Computed values

GGA-PBE predicts that tetragonal LiCr₂InF₈ [I422] (FM state) has a V/N of 12.2 Å3/atom.
PET-OMat-S (machine-learned potential) predicts that tetragonal SrZnOsO₄ [I4mm] (P = 6 GPa) has a V/N of 12.8 Å3/atom.
When Cu2TlS2 (I4/mmm) is measured, the volume is 19.09 Å³/atom (diffraction). MACE-MPA-0 (machine-learned potential) predicts that Cu2TlS2 [I4/mmm] has a V/N of 20.0 Å3/atom.
GGA-PBEsol gives SnGeO4 [I41md] (+1.5% biaxial strain in the (001) plane) a V/N of 11.1 Å3/atom.